In the lab, unstrained AlN (P63mc) shows a volume of 10.43 Å³/atom (diffraction). AlN [Fm-3m] (+2.4% biaxial strain in the (001) plane) was studied in MEAM (force field), where its mean atomic volume equals 9 Å3/atom.

Within r²SCAN+SOC, CaLaAuCu [P3m1] is found to have a mean atomic volume of 26 Å3/atom.